Simulation summary

Formula	Space group	experiment	Method	Remark	Result
RhVS4	P1, triclinic	-	r2SCAN+rVV10	the magnetic order is undecided	largest atom-resolved magnetic moment 1.78 μB; saturation magnetisation μ_0M_s 0.12 T; Fermi-level spin polarization magnitude 20 %; lowest energy among non-FM spin configurations, referenced to FM 0.0 meV per magnetic atom
CaFeScO4	P4/nmm, tetragonal	-	r2SCAN+U	-	largest atom-resolved magnetic moment 3.65 μB; saturation magnetisation μ_0M_s 0.00 T; lowest energy among non-FM spin configurations, referenced to FM -105 meV per magnetic atom
CoSc2VN4	Pmn2_1, orthorhombic	-	r²SCAN	-	largest atom-resolved magnetic moment 1.95 μB; saturation magnetisation μ_0M_s 0.00 T; Fermi-level spin polarization magnitude 0.00 %; lowest energy among non-FM spin configurations, referenced to FM -11.7 meV per magnetic atom
Ca2NiAg	P4/mmm, tetragonal	-	r²SCAN	the magnetic order is undecided	largest atom-resolved magnetic moment 0.42 μB; saturation magnetisation μ_0M_s 0.00 T; Fermi-level spin polarization magnitude 0.00 %; lowest energy among non-FM spin configurations, referenced to FM -2 meV per magnetic atom
Ba2NiRuTe6	P2, monoclinic	-	r²SCAN	the magnetic order is undecided	largest atom-resolved magnetic moment 0.19 μB; saturation magnetisation μ_0M_s 0.00 T; Fermi-level spin polarization magnitude 1 %; lowest energy among non-FM spin configurations, referenced to FM 3 meV per magnetic atom
WFe4Be2Si	I4/mcm, tetragonal	-	r²SCAN	-	largest atom-resolved magnetic moment 2.55 μB; saturation magnetisation μ_0M_s 1.21 T; Fermi-level spin polarization magnitude 19 %; lowest energy among non-FM spin configurations, referenced to FM 23.5 meV per magnetic atom
CuVF4	P2_12_12, orthorhombic	-	r2SCAN+U	the magnetic order is undecided	largest atom-resolved magnetic moment 1.88 μB; saturation magnetisation μ_0M_s 0.33 T; Fermi-level spin polarization magnitude 100 %
FeGa2	P4/mmm	-	r²SCAN	-	largest atom-resolved magnetic moment 2.63 μB; saturation magnetisation μ_0M_s 0.63 T; Fermi-level spin polarization magnitude 7 %; lowest energy among non-FM spin configurations, referenced to FM 14.7 meV per magnetic atom
Co6Ir	R-3, rhombohedral	-	r²SCAN	-	largest atom-resolved magnetic moment 2.01 μB; saturation magnetisation μ_0M_s 1.77 T; Fermi-level spin polarization magnitude 62 %; lowest energy among non-FM spin configurations, referenced to FM 202 meV per magnetic atom
MgCo2O3	Immm	-	r2SCAN+U	-	largest atom-resolved magnetic moment 2.59 μB; saturation magnetisation μ_0M_s 0.00 T; lowest energy among non-FM spin configurations, referenced to FM -52 meV per magnetic atom
Na2MnCoH6	Fm-3m, cubic	-	r²SCAN	-	largest atom-resolved magnetic moment 3.60 μB; saturation magnetisation μ_0M_s 0.78 T; Fermi-level spin polarization magnitude 99 %; lowest energy among non-FM spin configurations, referenced to FM 14 meV per magnetic atom
AuMoN	P2_1/m, monoclinic	-	r²SCAN	-	largest atom-resolved magnetic moment 0.90 μB; saturation magnetisation μ_0M_s 0.00 T; Fermi-level spin polarization magnitude 0.00 %; lowest energy among non-FM spin configurations, referenced to FM -75 meV per magnetic atom
Co2Sb2O5	C2/c, monoclinic	-	r2SCAN+U+rVV10	-	largest atom-resolved magnetic moment 2.54 μB; saturation magnetisation μ_0M_s 0.00 T; lowest energy among non-FM spin configurations, referenced to FM -26 meV per magnetic atom
LaTi6O12	C2/m, monoclinic	-	HSE	-	largest atom-resolved magnetic moment 0.62 μB; saturation magnetisation μ_0M_s 0.05 T; lowest energy among non-FM spin configurations, referenced to FM -18 meV per magnetic atom
GaCrMoTe4	R3m	-	r2SCAN+rVV10	the magnetic order is undecided	largest atom-resolved magnetic moment 3.45 μB; saturation magnetisation μ_0M_s 0.20 T; Fermi-level spin polarization magnitude 93 %; lowest energy among non-FM spin configurations, referenced to FM 1 meV per magnetic atom
SrFeSi	P-6m2, hexagonal	-	r²SCAN	-	largest atom-resolved magnetic moment 2.84 μB; saturation magnetisation μ_0M_s 0.00 T; lowest energy among non-FM spin configurations, referenced to FM -120 meV per magnetic atom
Li7Mn20O40	Cm, monoclinic	-	r2SCANh	the magnetic order is undecided	largest atom-resolved magnetic moment 3.87 μB; saturation magnetisation μ_0M_s 0.19 T; lowest energy among non-FM spin configurations, referenced to FM -11 meV per magnetic atom
Mn6P2Te3	Cmme, orthorhombic	-	r2SCAN+rVV10	-	largest atom-resolved magnetic moment 4.15 μB; saturation magnetisation μ_0M_s 0.00 T; lowest energy among non-FM spin configurations, referenced to FM -368.9 meV per magnetic atom
Ba6ScTaTc4O18	P6_3mc, hexagonal	-	r²SCAN	-	largest atom-resolved magnetic moment 1.53 μB; saturation magnetisation μ_0M_s 0.00 T; lowest energy among non-FM spin configurations, referenced to FM -241.2 meV per magnetic atom
Ta4Cr5B8	I4/m, tetragonal	-	r²SCAN	the magnetic order is undecided	largest atom-resolved magnetic moment 0.95 μB; saturation magnetisation μ_0M_s 0.00 T; Fermi-level spin polarization magnitude 0.00 %; lowest energy among non-FM spin configurations, referenced to FM -3 meV per magnetic atom
ramsdellite manganese dioxide	-	MnO2 (rutile, P42/mnm): ordered moment 2.34 μB (for Mn, neutron scattering)	r2SCAN+U	-	largest atom-resolved magnetic moment 2.59 μB; saturation magnetisation μ_0M_s 0.00 T; lowest energy among non-FM spin configurations, referenced to FM -25.4 meV per magnetic atom
Ba3Mn4Zn4As4Te5	I-4m2, tetragonal	-	r2SCAN+rVV10	-	largest atom-resolved magnetic moment 3.98 μB; saturation magnetisation μ_0M_s 0.00 T; Fermi-level spin polarization magnitude 2 %; lowest energy among non-FM spin configurations, referenced to FM -410 meV per magnetic atom
CoTiN2	P3m1, trigonal	-	r²SCAN	-	largest atom-resolved magnetic moment 1.95 μB; saturation magnetisation μ_0M_s 0.00 T; Fermi-level spin polarization magnitude 0.00 %; lowest energy among non-FM spin configurations, referenced to FM -50 meV per magnetic atom
CsFe2P4	I4/mmm	-	r²SCAN	-	largest atom-resolved magnetic moment 2.30 μB; saturation magnetisation μ_0M_s 0.00 T; Fermi-level spin polarization magnitude 0.00 %; lowest energy among non-FM spin configurations, referenced to FM -45 meV per magnetic atom
Fe3InO6	Cm, monoclinic	-	r2SCAN+U	-	largest atom-resolved magnetic moment 3.93 μB; saturation magnetisation μ_0M_s 0.00 T; lowest energy among non-FM spin configurations, referenced to FM -185.8 meV per magnetic atom
TiCrB3	Cmcm, orthorhombic	-	r²SCAN	-	largest atom-resolved magnetic moment 1.38 μB; saturation magnetisation μ_0M_s 0.00 T; Fermi-level spin polarization magnitude 0.00 %; lowest energy among non-FM spin configurations, referenced to FM -28 meV per magnetic atom
Ta2S5	Pm, monoclinic	-	r2SCAN+rVV10	-	largest atom-resolved magnetic moment 0.33 μB; saturation magnetisation μ_0M_s 0.00 T; Fermi-level spin polarization magnitude 0.00 %; lowest energy among non-FM spin configurations, referenced to FM -23 meV per magnetic atom
Tl2NiGeO5	P2_1, monoclinic	-	r2SCAN+U	-	largest atom-resolved magnetic moment 1.67 μB; saturation magnetisation μ_0M_s 0.00 T; lowest energy among non-FM spin configurations, referenced to FM -5 meV per magnetic atom
Cr2InAs3	Pmn2_1, orthorhombic	-	r2SCAN+rVV10	-	largest atom-resolved magnetic moment 3.06 μB; saturation magnetisation μ_0M_s 0.00 T; Fermi-level spin polarization magnitude 0.00 %; lowest energy among non-FM spin configurations, referenced to FM -66 meV per magnetic atom
Cu3InO6	Cm, monoclinic	-	r²SCAN	the magnetic order is undecided	largest atom-resolved magnetic moment 0.59 μB; saturation magnetisation μ_0M_s 0.13 T; Fermi-level spin polarization magnitude 10 %; lowest energy among non-FM spin configurations, referenced to FM -8 meV per magnetic atom
MnFeO2	C2/m, monoclinic	-	r2SCAN+U	-	largest atom-resolved magnetic moment 4.17 μB; saturation magnetisation μ_0M_s 0.00 T; lowest energy among non-FM spin configurations, referenced to FM -58 meV per magnetic atom
Fe3RhO6	Cm	-	r2SCAN+U	-	largest atom-resolved magnetic moment 3.92 μB; saturation magnetisation μ_0M_s 0.00 T; lowest energy among non-FM spin configurations, referenced to FM -198 meV per magnetic atom